First-principles data

## Pb3Sn(CO3)4 (space group R3m)
r²SCAN results
volume: 13 Å³ per atom

## Cs3In2Br9 (space group P6_3/mmc)
r2SCAN+rVV10 results
density: 4.60 g/cm³
energy above competing phases: -32 meV/atom
cohesive energy: 3.03 eV/atom

## Li2PbS2 (space group P-3m1)
DD-r2SCANH with spin-orbit coupling results
excess of the least direct gap over the band gap by DD-r2SCANH: 0.00 eV

## Sr3SiO (space group Pnma)
HSE results
volume: 26 Å³ per atom
observed: volume = 25.54 Å³/atom (diffraction)

## SrPd2Ga2 (space group I4/mmm), wavelength: 633, thickness: 10
PBEsol, for the best-conducting or the mean polarisation results
remark: above a zero of ε1 at 3.80 eV that is too damped to count
energy of the lowest plasmon for the best-conducting or the mean polarisation: 12.47 eV

## Fr2NaAsI6 (space group Fm-3m)
r2SCAN+rVV10 results
formation energy: -1.1 eV per atom

## PdZr2Se2S4 (space group R-3m)
r2SCAN+rVV10 results
density: 4.68 g/cm³
energy above competing phases: 14 meV/atom
cohesive energy: 5.08 eV/atom

## Ba2Pb (space group Pnma)
r2SCAN+rVV10 results
formation energy: -0.7 eV per atom
observed: formation enthalpy = -201 kJ/mol

## ScMo3B6 (space group Amm2)
r²SCAN results
net magnetic moment: 0.0 μB per atom

## LiCaGa (space group Pnma), wavelength: 350, thickness: 10
GGA-PBEsol results
yellowness b*: 3
chroma C*: 3
share of sunlight that a flat surface absorbs: 31 %
transmittance of daylight through a film 10 nm thick: 37 %
width of the hyperbolic range of photon energy: 0.00 eV
contrast of the reflectance between polarisations at 350 nm: 18 points

## RaPoO3 (space group Imma)
r2SCAN+rVV10 results
formation energy: -2.0 eV per atom

## half-Heusler ZrRhBi
GGA-PBEsol results
rise of pressure for each kelvin at fixed volume and 300 K by PBEsol: 3.17 MPa/K
absolute value of the change of pressure for each kelvin at fixed volume and 300 K by PBEsol: 3.17 MPa/K